Calculated properties

We ran r2SCAN on monoclinic NbW4Mo (space group No. 12) (under uniaxial strain of -3% in the [010] direction) and found that its a-axis length is 9.668 Å, its b is 4.373 Å, its lattice constant c is 5.561 Å, its density is 16.00 g/cm³, its average nearest-neighbor distance is 2.705 Å and its minimum distance from Nb to its nearest neighbors is 2.721 Å.
Experimentally, Bi2OS2 (P4/nmm) has a = 3.961, c = 13.808 Å (powder XRD). We ran HSE06+D3 on tetragonal Bi2OS2 (space group No. 129) and found that its a-axis length is 3.927 Å, its lattice constant c is 13.97 Å, its density is 7.677 g/cm³, its average nearest-neighbor distance is 2.488 Å, its minimum distance from S to its nearest neighbors is 2.491 Å and its maximum distance from S to its first-shell neighbors is 2.802 Å.
When hexagonal MgSn5 (space group No. 189) is calculated with PBEsol, the a-axis length is 5.690 Å, the lattice constant c is 5.418 Å, the density is 6.754 g/cm³ and the average nearest-neighbor distance is 3.248 Å.
We ran PBEsol on orthorhombic GdGaAl3 (space group No. 42) and found that its a-axis length is 5.827 Å, its b is 5.858 Å, its lattice constant c is 11.24 Å, its density is 5.330 g/cm³, its average nearest-neighbor distance is 2.645 Å and its mean nearest-neighbour (NN) distance of gadolinium for a coordination number of 16 is 3.327 Å.
When ZnSnAs2 (I-42d) is measured, a = 5.851, c = 11.704 Å (chalcopyrite, 298 K) and the density is 5.53 g/cm³ (298 K, pycnometry). We ran HSE06 on chalcopyrite zinc tin arsenide (space group No. 122) and found that its a-axis length is 5.885 Å, its lattice constant c is 11.79 Å, its density is 5.433 g/cm³, its average nearest-neighbor distance is 2.518 Å and its mean nearest-neighbour (NN) distance of zinc for a coordination number of 4 is 2.485 Å.
We ran r2SCAN on tetragonal LaRhSn3 (space group No. 107) and found that its a-axis length is 4.783 Å, its lattice constant c is 10.97 Å, its density is 7.916 g/cm³ and its average nearest-neighbor distance is 2.744 Å.
When CdZn4Se4Te (space group R3m) (at 0.5 GPa) is calculated with r2SCAN, the a-axis length is 4.101 Å, the lattice constant c is 50.99 Å, the density is 5.482 g/cm³, the average nearest-neighbor distance is 2.490 Å, the minimum distance from Te to its nearest neighbors is 2.620 Å and the maximum distance from Te to its first-shell neighbors is 2.732 Å.
We ran PBEsol on rhombohedral BaSrPdGa (space group No. 160) (under 2 GPa pressure) and found that its a-axis length is 4.381 Å, its lattice constant c is 22.91 Å, its density is 5.247 g/cm³ and its average nearest-neighbor distance is 2.885 Å.
We ran r2SCAN on rhombohedral TaNbCuAl3 (space group No. 160) (under uniaxial strain of -1% in the [1-100] direction) and found that its a-axis length is 5.079 Å, its lattice constant c is 11.91 Å, its density is 7.787 g/cm³, its average nearest-neighbor distance is 2.611 Å, its minimum distance from Ta to its nearest neighbors is 2.896 Å and its maximum distance from Ta to its first-shell neighbors is 3.141 Å.
When Cu3Sn (orthorhombic Cu3Ti type, Pmmn) is measured, the density is 8.9 g/cm³. When Cu3Sn (space group P63/mmc) is calculated with r2SCAN, the a-axis length is 5.536 Å, the lattice constant c is 4.240 Å, the density is 9.129 g/cm³ and the average nearest-neighbor distance is 2.610 Å.
Experiment gives ZrTiTe4 (P2/m) c = 6.55 Å (X-ray diffraction, on the paper's own axes). We ran r²SCAN+D3(BJ) on ZrTiTe4 (space group P2/m) and found that its a-axis length is 6.604 Å, its b is 3.887 Å, its lattice constant c is 6.738 Å, its density is 6.236 g/cm³, its average nearest-neighbor distance is 2.804 Å and its β angle of the conventional unit cell is 90.01 degrees.
In experiments on NiSi (orthorhombic Pnma), a = 5.178, b = 3.331 Å (Pnma setting, powder XRD, on the paper's own axes). In experiments on unstrained NiSi (orthorhombic, Pnma), the density is 5.92 g/cm³ (theoretical density). When MnP-type NiSi (space group Pnma) (-1% uniaxial strain along [100]) is calculated with r2SCAN, the a-axis length is 5.084 Å, the b is 3.353 Å, the lattice constant c is 5.566 Å, the density is 6.074 g/cm³, the average nearest-neighbor distance is 2.261 Å and the minimum distance from Ni to its nearest neighbors is 2.261 Å.